First-principles data

formula  system  functional  electron affinity χ [eV]  measured
(001)-oriented SrSi2-type barium disilicide surface  film 15.0 angstroms in thickness  HSE06  3.00  BaSi2 (Pnma): electron affinity = 3.2 eV (film)